First-principles data

HfAu4Ag (C2/m)
functional: r2SCAN
remark: doubtful: it relaxed to a cell whose proportions differ from the given one's by over 8%
theoretical Eg: 0.00 eV

tetragonal TiMoPt4Ag2 (No. 115)
functional: EAM (force field)
remark: without LO-TO splitting
highest-frequency Γ mode without LO–TO splitting: 246 cm^-1

monoclinic Y5HfN6 (No. 12)
functional: MACE-MPA-0 (machine-learned potential)
ΔHf: -1.79 eV per atom

Na2MoF6 (P-31m), +1.5% biaxial strain in the (10-10) plane, other dimensions held
functional: r2SCAN
mean distance to the closest neighbouring atom: 2.042 Å
shortest center-to-vertex distance in the Na coordination polyhedron: 2.281 Å
maximum distance from Na to its first-shell neighbors: 2.302 Å

tetragonal Fe2Ru9Pd (No. 123)
functional: r2SCAN
remark: doubtful
magnetic moment: 0.05 μB/atom

LaMnSbO6 (P312)
functional: PBEsol
remark: without LO-TO splitting
highest-frequency Γ mode without LO–TO splitting: 673 cm^-1

Mo2Co3Si Laves phase, in the Mn2Co3Si lattice
functional: optB88-vdW
theoretical Eg: 0.00 eV

monoclinic C18H12N2O2 (No. 5), P = 6 GPa
functional: r2SCAN+D3(BJ)
remark: without LO-TO splitting
highest-frequency Γ mode without LO–TO splitting: 3305 cm^-1

V2Al5Fe (Cmmm)
functional: r2SCAN
remark: doubtful: it includes the strain energy of another functional's geometry
ΔHf: -0.26 eV per atom

trigonal VTiMoS6 (No. 156), in the WTiMoS6 lattice
functional: LDA
magnetic moment: 0.02 μB/atom

monoclinic LaSc3As4Se4 (No. 6)
functional: r2SCAN
volume: 21.4 Å^3/atom

monoclinic Ba2AlSiP (No. 11)
functional: PBEsol
remark: doubtful: the gap is so narrow that the bands may be crossed or inverted
theoretical Eg (direct): 0.267 eV

orthorhombic ScCoAlGa (No. 36)
functional: r2SCAN
volume: 15.5 Å^3/atom

CaSnO3 (R-3), +1.5% shear strain between [0001] and [1-100]
functional: r2SCAN
theoretical Eg: 3.73 eV
experimental value: unstrained CaSnO3 (R-3): band gap = 4.4 eV (powder, optical absorption)

Nb3Ru6Ti2Al (Immm)
functional: r2SCAN
ΔHf: -0.61 eV per atom

monoclinic Ir2NiAg3 (No. 12)
functional: MACE-MPA-0 (machine-learned potential)
bulk modulus K: 167 GPa

triclinic C6H6N2O2S (No. 2)
functional: r2SCAN+D3(BJ)
a-axis length: 4.872 Å
cell length b: 5.635 Å
unit-cell edge length c: 12.73 Å
D_calc: 1.633 g/cm^3
mean distance to the closest neighbouring atom: 1.164 Å

monoclinic Mg2MnCl6 (No. 12), NM calculation
functional: r2SCAN+rVV10
volume: 20.7 Å^3/atom

triclinic Mg2ZnAl (No. 1)
functional: PBEsol
D(E) averaged from about 0.4 eV below to about 0.4 eV above EF: 0.343 states/eV per atom
relative energy E_rel (reference: Amm2 ordering): -2.650 meV per atom

rhombohedral HfMo3C2N2 (No. 166)
functional: PBEsol
ΔHf: -0.37 eV per atom

GaAl4BP6 (P3m1)
functional: GFN1-xTB (tight binding)
volume: 20.1 Å^3/atom

monoclinic Nb2InO6 (No. 12)
functional: PBEsol
volume: 13.4 Å^3/atom

MoReS2Te2 (Imm2), +0.8% biaxial strain in the (001) plane
functional: SevenNet-0 (machine-learned potential)
volume: 23.1 Å^3/atom

tetragonal CrFePt6 (No. 123)
functional: v2-sregTM
magnetic moment: 0.94 μB/atom

cubic Mn3Ga (No. 225), P = 6 GPa
functional: HSE06
magnetic moment: 0.99 μB/atom
experimental value: Mn3Ga (cubic D0_3, Fm-3m): saturation moment per atom = 0.133 μB (film, 300 K, on V-buffered MgO, possible atomic disorder)

monoclinic SnPt3S3Se5 (No. 6), (001) in-plane biaxial strain of +2%, no out-of-plane cell relaxation
functional: r2SCAN+D3(BJ)
mean distance to the closest neighbouring atom: 2.478 Å
shortest center-to-vertex distance in the Pt coordination polyhedron: 2.416 Å
maximum distance from Pt to its first-shell neighbors: 2.544 Å

A15 Nb3In, biaxially strained by -2% in the (001) plane
functional: PBEsol
D(E) averaged from about 0.2 eV below to about 0.2 eV above EF: 1.424 states/eV per atom
E_strain: 12.00 meV per atom
mean in-plane stress σ∥ (positive = tensile): -5.607 GPa

V2Ru3Ir3 (R-3m), +3.6% shear strain between [0001] and [11-20]
functional: PBEsol+SOC
D(E) averaged from about 0.2 eV below to about 0.2 eV above EF: 0.784 states/eV per atom

orthorhombic Ba3CaTe2Se2 (No. 44)
functional: PET-MAD-S 1.6 (machine-learned potential)
ΔHf: -2.20 eV per atom

tetragonal Ag6CdGa (No. 123)
functional: LDA
ΔHf: -0.05 eV per atom

SiGeS4 (I-4), -3% biaxial strain in the (100) plane
functional: r2SCAN
volume: 22.1 Å^3/atom

hexagonal Cu2Ag (No. 194)
functional: PET-OMat-S (machine-learned potential)
volume: 14.1 Å^3/atom